Calculated properties

r2SCAN predicts that AcNiSn (space group P21/c) has a mean atomic volume of 25.6 Å^3/atom.

r2SCAN predicts that monoclinic Sr₂P₂Se₆ (space group P2₁/c) has a mean atomic volume of 27.4 Å^3/atom. Measurements on it find a volume of 26.68 Å³/atom (diffraction).

r2SCAN gives Pd15PtSn4 (space group P4/mmm) a mean atomic volume of 15.8 Å^3/atom.

PBEsol predicts that monoclinic NiAuBi₃ (space group P2₁/m) has a mean atomic volume of 24.1 Å^3/atom.

r²SCAN+rVV10 gives tetragonal CuBe₂GaTe₄ (space group I4̄) a mean atomic volume of 24.6 Å^3/atom.

r2SCAN gives hexagonal ThCu₃ (space group P6₃/mmc) a mean atomic volume of 17.8 Å^3/atom.

r2SCAN gives NaHoGeO4 (space group Pnma) a mean atomic volume of 13.7 Å^3/atom. In the lab, it shows a volume of 13.85 Å³/atom (diffraction).

r2SCAN predicts that orthorhombic Co₂MnGe (space group Cmcm) has a mean atomic volume of 11.6 Å^3/atom.

r2SCAN predicts that monoclinic LiBeN (space group P2₁/c) has a mean atomic volume of 8.4 Å^3/atom. As measured, it has a volume of 8.58 Å³/atom (diffraction).

r2SCAN predicts that monoclinic Ta₄Nb₂C₅ (space group C2/m) has a mean atomic volume of 12.0 Å^3/atom.

r2SCAN predicts that Y2Pd3Au4 (space group Cmcm) (no spin) has a mean atomic volume of 18.6 Å^3/atom.

rev-vdW-DF2 gives tetragonal Nb₅Se₂ (space group I4/mmm) a mean atomic volume of 18.8 Å^3/atom.

r2SCAN predicts that orthorhombic HoNi₅Zn₇ (space group Imm2) has a mean atomic volume of 13.4 Å^3/atom.

r2SCAN gives hexagonal ordered GaTe₀.₂₅Se₀.₇₅ (space group P6₃mc) a mean atomic volume of 27.1 Å^3/atom.

r2SCAN gives hexagonal Ti₂HgN (space group P6₃/mmc) a mean atomic volume of 14.2 Å^3/atom.

r²SCAN+rVV10 predicts that monoclinic YAg₃P₂S₈ (space group C2/c) has a mean atomic volume of 21.7 Å^3/atom.

r2SCAN gives tetragonal ordered In₀.₅Al₀.₅Te (space group I4/mcm) a mean atomic volume of 31.3 Å^3/atom.

r²SCAN+rVV10 predicts that tetragonal UAuSb₂ (space group P4/nmm) has a mean atomic volume of 24.2 Å^3/atom.

r2SCAN predicts that Sr2FeIrO6 (space group P-1) has a mean atomic volume of 12.2 Å^3/atom.

r2SCAN gives HfVGe (space group I4/mmm) a mean atomic volume of 16.6 Å^3/atom.

r²SCAN+rVV10 gives GeTeS (space group P21/c) a mean atomic volume of 28.8 Å^3/atom.

r²SCAN+rVV10 predicts that Ru2Pt (space group P63/mmc) has a mean atomic volume of 14.0 Å^3/atom.

r2SCAN predicts that sillenite Bi₁₂TiO₂₀ has a mean atomic volume of 16.2 Å^3/atom. In the lab, it shows a volume of 16.09 Å³/atom (293 K, diffraction).

r²SCAN+rVV10 predicts that monoclinic K₅P₃O₁₀ (space group C2/c) has a mean atomic volume of 16.6 Å^3/atom.